crystal & symmetry & system & functional & remark & result & lab value \\
\hline
Ga₂AlBSb₄ & R3m & - & PBEsol & - & DOS near E_F (about ±0.2 eV) 0.040 states/eV per atom & - \\
defect chalcopyrite CdGa2Se4 & I-4 & - & PBE & - & reciprocal of the direction-averaged inverse hole effective mass 0.322 mₑ & - \\
PdPTe & Cm & under uniaxial strain of -2% in the [100] direction & LDA & - & longest center-to-vertex distance in the Te coordination polyhedron 2.813 Å; mean transverse strain ε_trans 0.852 % & - \\
MgSn₃O₄ & Cm & - & r2SCAN & - & ΔE_f -1.6 eV atom⁻¹ & - \\
InBN2 & P-4m2 & - & PBEsol & - & incompressibility 219 GPa & - \\
Zr₄GeO₁₀ & R3̄m & - & SevenNet-l3i5 (machine-learned potential) & without LO-TO splitting & ω_max(Γ) 599 cm-1 & - \\
KScTi₂O₆ & P4/mmm & - & PBE & doubtful & electron effective mass m* 0.60 mₑ & - \\
Ag₂CuSn & P6̄m2 & under an applied pressure of 4 GPa & PBEsol & - & cell volume per atom 17 Å^3/atom & - \\
α-germanium(IV) nitride & - & - & PBE & - & electron effective mass m* 0.24 mₑ & - \\
TaCl₂I₂ & Immm & - & PET-OMAD-S+D3(BJ) (machine-learned potential) & - & cell volume per atom 27 Å^3/atom & - \\
GST124 & R3m & - & MACE-MPA-0 (machine-learned potential) & doubtful: it includes the strain energy of another functional's geometry & ΔE_f -0.1 eV atom⁻¹ & GeSb2Te4 (layered tetradymite-like, R-3m): formation enthalpy -79.14 kJ/mol (298 K, silver-saturated, extrapolated from 455-505 K, EMF of galvanic cells) \\
Ru₂NiAl & Fm3̄m & under an applied pressure of 8 GPa & PBEsol & - & DOS near E_F (about ±0.2 eV) 1.089 states/eV per atom; average Fermi velocity 2.860 10⁵ m/s & - \\
AuInSn2 & P-6m2 & - & LDA & doubtful & DOS near E_F (about ±0.2 eV) 0.426 states/eV per atom & - \\
AlTaO4 & P-4m2 & at 4 GPa & GW (G₀W₀@PBE) & - & calculated electronic band gap 4.7 eV & - \\
rock-salt vanadium mononitride & Fm3̄m & cell parameters taken from TiN & r2SCAN & doubtful & Voigt–Reuss–Hill shear modulus 42.24 GPa; E_VRH 117.1 GPa; second-order elastic constant C11 205.6 GPa; second-order elastic constant C12 155.3 GPa; second-order elastic constant C44 59.75 GPa; Voigt-Reuss-Hill Poisson ratio ν_VRH 0.387 & VN (Fm-3m): C11 533 GPa (film, line-focus acoustic microscopy), C12 135 GPa (film, line-focus acoustic microscopy), Poisson's ratio 0.256 (film, VRH average of measured elastic constants); VN (cubic, Fm-3m): C44 132 GPa (epitaxial single-crystal film on MgO(001), 2.6 um thick, SAW velocity directional variation); unstrained VN (NaCl type, Fm-3m): shear modulus 142 GPa, Young's modulus 357 GPa \\
indium(III) nitride & P6₃/mmc & - & PET-MAD-S 1.6 (machine-learned potential) & - & ΔE_f 0.2 eV atom⁻¹ & InN (P63mc): formation enthalpy -4.8 kcal/mol (298 K) \\
ordered Al₀.₂₅In₀.₇₅P & P4̄3m & - & PBE & - & cell volume per atom 25 Å^3/atom & - \\
In₃P₂As & P3m1 & - & GFN1-xTB (tight binding) & - & cell volume per atom 27 Å^3/atom & - \\
chalcopyrite magnesium silicon arsenide & - & - & LDA & - & calculated minimum direct band gap 1.057 eV & optical gap 1.83 eV (at an unstated temperature) \\
niobium arsenide & P6₃mc & - & PBE & doubtful & DOS near E_F (about ±0.2 eV) 0.636 states/eV per atom & - \\
Ba₂SnTiO₆ & P4/mmm & +4.5% biaxial (001) strain at constant perpendicular cell length & PBE & - & mean nearest-neighbour distance 2.253 Å; min. Ti–1NN distance 2.063 Å & - \\
FeGeSi & Fmmm & - & revPBE & doubtful: it includes the strain energy of another functional's geometry & ΔE_f -0.1 eV atom⁻¹ & - \\
NbMoSe₃S & P3m1 & - & r2SCAN+rVV10 & doubtful: it includes the strain energy of another functional's geometry & ΔE_f -0.9 eV atom⁻¹ & - \\
anatase-type SnO2 & I41/amd & -1.5% biaxial strain in the (100) plane & r2SCAN & doubtful & reciprocal of the direction-averaged inverse hole effective mass 3.087 mₑ & - \\
Ni4GeSi3 & Pm & +1% uniaxial strain along [010] & PBEsol & - & longest center-to-vertex distance in the Ge coordination polyhedron 2.735 Å; mean transverse strain ε_trans -0.406 % & - \\
Pb₂FeTeO₆ & Fm3̄m & - & r2SCAN+rVV10 & - & maximum atom-resolved spin moment 3.882 μ_B & - \\
YSc2N3 & C2/m & - & PBE & - & lowest zone-centre optic mode frequency (negative when imaginary) 145.8 cm-1 & - \\
hexagonal BaVSe3 & P63/mmc & -3% biaxial strain in the (0001) plane & PBE & - & calculated electronic band gap 0.0 eV & - \\
GeSn2ZnO4 & P4mm & - & SevenNet-0 (machine-learned potential) & doubtful: it includes the strain energy of another functional's geometry & ΔE_f -1.2 eV atom⁻¹ & - \\
calcite-type gallium borate & R3̄c & - & HSE06@PBE & - & calculated minimum direct band gap 5.553 eV & - \\
AlBNAs & P-6m2 & - & vdW-DF-C09 & - & lowest zone-centre optic mode frequency (negative when imaginary) -159.6 cm-1 & - \\
hexagonal tungstic oxide & P6/mmm & - & PBE & - & second-order elastic constant C33 559.1 GPa; second-order elastic constant C44 59.07 GPa; Voigt-Reuss-Hill Poisson ratio ν_VRH 0.237; polycrystalline longitudinal sound velocity 7.229 km/s; transverse sound velocity v_t of the polycrystalline aggregate 4.243 km/s; Debye temperature from elastic wave velocities 562.9 K & WO3 (phase not stated): Debye temperature 380 K (1 to 55 K, calorimetric, heat capacity) \\